Computed values

DFT (PBEsol) run on MgCdHgTe3 (Cm), (010) surface, 4.6 Å film finished: calculated minimum vertical band gap = 1.974 eV
rev-vdW-DF2 run on P (P-3m1), sheet, 1 layer finished: calculated minimum vertical band gap = 2.156 eV [measured: P (puckered black phosphorus monolayer, Cmce): band gap 2.2 eV (monolayer)]
PBEsol+D3(BJ) run on antifluorite dicalcium stannide, (110) facet, 10.6 Å film finished: calculated minimum vertical band gap = 1.002 eV [measured: bulk Ca2Sn (Pnma): band gap 0.9 eV (298 K)]
HSE06+D3(BJ) run on BiInSb2Te6 (Pm, No. 6), ultrathin sheet, 1 layer finished: calculated minimum vertical band gap = 1.260 eV